DFT results

titanium aluminum indium nitride Ti2AlInN in No. 10, 1 + 1 superlattice by r2SCAN => average distance from In to its 10 nearest neighbors 2.969 Å, average distance from Al to its 10 nearest neighbors 2.965 Å
GeSeS in No. 14, 2 + 2 superlattice by rev-vdW-DF2 => V/N 25.9 A^3/atom
Co-Cu-Pt-Al compound CoCuPtAl2 in No. 31, 2 + 2 superlattice by r2SCAN => formation energy -0.32 eV atom⁻¹
Ti-Au compound TiAu2 in No. 139 by SevenNet-0 (machine-learned potential) => V/N 17.3 A^3/atom [expt.: volume = 16.74 Å³/atom (diffraction)]
indium gold bismuth antimonide In2Au4BiSb in No. 38, 1 + 1 superlattice by PET-OMAD-S (machine-learned potential) => V/N 21.7 A^3/atom
delafossite AgInO2 by mBEEF (remark: doubtful: it includes the strain energy of another functional's geometry) => formation energy -1.24 eV atom⁻¹
Cr-Ir-Co-Ni compound Cr2Ir2CoNi in No. 6, 1 + 1 superlattice by MACE-MPA-0 (machine-learned potential) => formation energy -0.10 eV atom⁻¹
zinc vanadium sulfide Zn2VS4 in No. 82 by SevenNet-l3i5 (machine-learned potential) => formation energy -0.70 eV atom⁻¹
hafnium iridium palladium silicide Hf2IrPdSi2 in No. 14, 2 + 2 superlattice by r2SCAN => formation energy -1.06 eV atom⁻¹
CaMnO2 in Pmmn, 4 + 4 superlattice by HSE06 (remark: not the ground state) => calculated E_gap 2.50 eV
AgCuCdSnSe2S2 in No. 5, 1 + 1 superlattice by SG4 (remark: doubtful: it includes the strain energy of another functional's geometry) => formation energy -0.30 eV atom⁻¹
silver copper zirconium sulfide AgCuZrS3 in No. 63 by PBEsol (remark: doubtful) => mh* (harmonic average over directions) 0.512 m0
ordered Ta0.5Nb0.5Al3 in No. 129, 2 + 2 superlattice by PET-OMAD-S (machine-learned potential) => shear modulus (VRH average) 84.66 GPa, VRH-averaged elastic modulus E 205.3 GPa, Poisson's ratio (Voigt–Reuss–Hill average) 0.212, isotropic aggregate VP 6.326 km s⁻¹, polycrystalline transverse sound velocity 3.824 km s⁻¹, Debye temperature derived from elastic moduli 503.4 K
TiPtGeSi in Pm by SevenNet-0 (machine-learned potential) => bulk modulus K 134 GPa
Ti-Pt compound Ti3Pt in No. 221 by PET-MAD-S 1.6 (machine-learned potential) => V/N 16.1 A^3/atom [expt.: Ti3Pt (Pm-3n): volume = 15.91 Å³/atom (diffraction)]
ordered Cd0.5Hg0.5P2 in No. 22 by PET-OMAD-S (machine-learned potential) => Debye temperature derived from elastic moduli 247.9 K